DFT results

UAl3 (Pm-3m); r2SCAN+rVV10; m_spin(U): 2.29 Bohr magnetons
lithium hydroxide (LiOH) (P4/nmm); r²SCAN; a-axis length: 3.518 Å [expt.: a = 3.55, c = 4.35 Å (tetragonal)]
Eu3Sb4S9 (Pnma); PBE0; formation energy per atom: -1.06 eV per atom
cesium hexafluorohafnate (Cs2HfF6) (P-3m1); revPBE+D3; a-axis length: 6.542 Å; cell parameter along the c axis: 5.180 Å [expt.: a = 6.39, c = 5 Å (diffraction)]
ferric oxychloride (FeOCl) (Pmmn); PBE+D3 (remark: D3 may have made this false); m_spin(Fe): 3.38 Bohr magnetons
ilmenite NaBiO3 (R-3); PBE+D3; a-axis length: 5.627 Å; cell parameter along the c axis: 15.865 Å [expt.: a = 5.567, c = 15.989 Å (ilmenite, powder neutron diffraction)]
D024 Pd3Zr; rev-vdW-DF2; a-axis length: 5.646 Å; cell parameter along the c axis: 9.279 Å [expt.: a = 5.612, c = 9.235 Å]
double perovskite TaAlCa2O6; r2SCAN0; static dielectric constant κ: 20.1 [expt.: Ca(Al0.5Ta0.5)O3 (alloy, perovskite, P21/c): static permittivity 20 (ceramic, microwave frequency)]
NaClO3 (P213); optB86b-vdW; isotropic modulus of rigidity: 15.8 GPa; isotropic modulus of elasticity E: 40.3 GPa; aggregate Poisson's ratio: 0.276; stiffness matrix element C11: 58.1 GPa; stiffness matrix element C12: 15.9 GPa; stiffness matrix element C13: 15.9 GPa [expt.: shear modulus 13.56 GPa (cubic, 298 K, Hill average of single-crystal constants, resonance), Poisson's ratio 0.277 (cubic, 298 K, Hill average of single-crystal constants, resonance), C11 49 GPa (at 298 K, by ultrasonic pulse superposition, on a single crystal), C12 14.1 GPa (single crystal, 293 K, ultrasonic)]
millerite (nickel monosulfide); HSEsol; a-axis length: 9.685 Å; cell parameter along the c axis: 3.122 Å [expt.: a = 9.62, c = 3.16 Å (millerite)]
V4O7 (P-1); optB88-vdW; a-axis length: 5.530 Å; lattice constant b: 6.786 Å; cell parameter along the c axis: 7.023 Å; α: 64.43 degrees; ∠(a, c): 70.68 degrees; angle between the a and b axes: 75.24 degrees [expt.: a = 5.504 Å (four-circle X-ray diffraction, on the paper's own axes)]
ferrous bromide (FeBr2) (P-3m1); PET-OMATPES (a learned potential that was trained on r2SCAN), at its own relaxed structure and not DFT's; mean atomic volume: 26.3 Å3/atom [expt.: volume 25.63 Å³/atom (293 K, diffraction)]